Calculated properties

We ran DFT-r2SCAN on B2 nickel monoaluminide and found that its rigidity modulus is 84 GPa and its tensile modulus is 219 GPa. Experiment gives it a shear modulus of 70 GPa (single crystal, aggregate average of measured single-crystal constants) and a Young's modulus of 206 GPa (B2).